Volume: theory against experiment

SrAg (Pnma)
- experiment: 31.59 Å³/atom (diffraction)
- calculated, r²SCAN+rVV10: 30.92 Å³/atom
- calculated, DFT-r2SCAN: 31.6 Å³/atom

K2Cd2O3 (P21/c)
- experiment: 18.24 Å³/atom (diffraction)
- calculated, DFT-HSE06: 18.39 Å³/atom
- calculated, DFT-PBEsol: 18.13 Å³/atom
- calculated, PBE+D3(BJ): 18.54 Å³/atom
- calculated, r²SCAN+rVV10: 17.85 Å³/atom
- calculated, DFT-PBE: 19.01 Å³/atom
- calculated, DFT-r2SCAN: 18.19 Å³/atom
- calculated, MACE-MPA-0 (machine-learned potential): 19.25 Å³/atom

LiAlSiO4 (Pna21)
- experiment: 11.54 Å³/atom (diffraction)
- calculated, DFT-HSE06: 11.65 Å³/atom

Mn2Sb3O6Cl (P2/c)
- experiment: 16.91 Å³/atom (293 K, diffraction)
- calculated, r²SCAN+U+rVV10: 16.65 Å³/atom